S₅Ta₂ (space group C2/c, No. 15)
functional: HSE06
calculated band gap: 1.02 eV

Ti2Co3Ag2 (space group R3m)
functional: SevenNet-l3i5 (machine-learned potential)
remark: without LO-TO splitting
top optical phonon: 306 cm-1

Au3Cd (space group I4/mmm), +1% uniaxial strain along [110]
functional: PET-OMat-S (machine-learned potential)
energy relative to the unstrained cell: 0.261 meV/atom
uniaxial stress, positive in tension: 0.417 GPa

CrPtF6 (space group P-1), on the lattice of CuPtF6
functional: HSE06
calculated band gap: 2.54 eV

O₃SnZn (space group I4/mcm, No. 140)
functional: AM05
lowest optical phonon at the zone centre (negative if imaginary): -315.0 cm⁻¹

MgCo2Pd9 (space group I4/mmm)
functional: r2SCAN
density: 10.47 g/cm³
mean distance to the nearest neighbour: 2.712 Å
lattice constant a: 5.461 Å
lattice constant c: 23.39 Å
mean distance from the Co site to its 12 nearest neighbours: 2.729 Å

GaRu₂Ti (space group Fm3̄m, No. 225), using the TiCo₂Ga cell parameters
functional: PBEsol
density of states within about 0.2 eV of the Fermi level: 0.785 states/eV per atom
mean Fermi velocity: 3.753 10⁵ m/s
shear modulus (Hill average): 147.4 GPa
Young's modulus (Hill average): 396.6 GPa
elastic constant C11: 577.0 GPa
elastic constant C12: 353.0 GPa

CoCr₂Ir₂Ni (space group Pm, No. 6)
functional: vdW-DF2
volume: 13.1 Å³/atom

B₂NSb (space group P3m1, No. 156)
functional: rev-vdW-DF2
volume: 13.9 Å³/atom

TiFePd2 (space group I4/mmm)
functional: PET-OMat-S (machine-learned potential)
remark: without LO-TO splitting
top optical phonon: 222 cm-1

C₇H₄BrNS (space group P2₁, No. 4)
functional: GW (G₀W₀@PBEsol)
calculated smallest direct gap: 4.574 eV

chalcopyrite CuGaS₂ (space group I4̄2d, No. 122), biaxial ε_∥ = -2.4%, (110) plane
functional: LDA
volume: 17.5 Å³/atom
experiment: unstrained CuGaS2 (I-42d): volume 18.72 Å³/atom (diffraction)

Nb₂NiSi₄Ti (space group Pm, No. 6), using the TiW₂NiSi₄ cell parameters
functional: PBEsol
density of states within about 0.2 eV of the Fermi level: 0.387 states/eV per atom

Cl₆MgMn₂ (space group C2/m, No. 12)
functional: r2SCAN+rVV10
remark: not the ground state
bulk modulus: 24 GPa

C₄HfTaW₂ (space group C2/m, No. 12), biaxially strained by +1.6% in the (001) plane, cell otherwise fixed
functional: PBEsol
calculated band gap: 0.00 eV

monoclinic Pt₃Si, biaxial ε_∥ = -1%, (100) plane
functional: HSE06
calculated band gap: 0.00 eV

Al₂CdO₄ (space group R3m, No. 160)
functional: HSE06
volume: 10.5 Å³/atom

Hf₂Se₆Sn (space group C2/m, No. 12)
functional: GLLB-SC
calculated smallest direct gap: 1.403 eV

cubic GeTe (space group Fm3̄m, No. 225), at a pressure of 8 GPa
functional: PET-OMat-S (machine-learned potential)
volume: 23.8 Å³/atom
experiment: GeTe (Fm-3m) at ambient pressure: volume 27.16 Å³/atom (diffraction)

Ag₆InMg₅ (space group Immm, No. 71)
functional: r2SCAN
volume: 18.2 Å³/atom

IrRh₄ (space group R3̄m, No. 166)
functional: HSE06
volume: 13.6 Å³/atom

Hf₄N₄Nb (space group I4/m, No. 87), at a pressure of 20 GPa
functional: PET-OMAD-S (machine-learned potential)
volume: 11.5 Å³/atom

ordered Cd₀.₃₇₅Hg₀.₂₅Zn₀.₃₇₅S (space group P3m1, No. 156), under uniaxial strain of -1% in the [0001] direction
functional: r2SCAN
mean transverse strain: 0.337 %

Bi₃Ga₄Sb (space group I4mm, No. 107)
functional: MS-B86bl
volume: 25.9 Å³/atom

CuGaNi₂ (space group P4/mmm, No. 123)
functional: PBEsol
bulk modulus: 192 GPa

Ge₃O₈Pb (space group C2/m, No. 12)
functional: PET-OMat-S+D3(BJ) (machine-learned potential)
volume: 10.7 Å³/atom

Co₅Nb₂W (space group Imm2, No. 44)
functional: HSE06
calculated band gap: 0.00 eV

AuIn₈ (space group I4/mmm, No. 139)
functional: MS-B86bl
remark: doubtful: it includes the strain energy of another functional's geometry
energy of formation: -0.01 eV/atom

LaCoNb2O7Br (space group P4/mmm), -1.5% biaxial strain in the (001) plane
functional: TASK
calculated band gap: 0.00 eV

C₃Cr₂V₂ (space group C2/m, No. 12)
functional: MACE-MPA-0 (machine-learned potential)
remark: without LO-TO splitting
top optical phonon: 710 cm-1

Ca4Ni4Al (space group C2/m), +1.5% biaxial strain in the (010) plane
functional: HSE06
calculated band gap: 0.00 eV

IrKS₂ (space group R3̄m, No. 166)
functional: PBEsol
mean electron mass: 0.38 m_e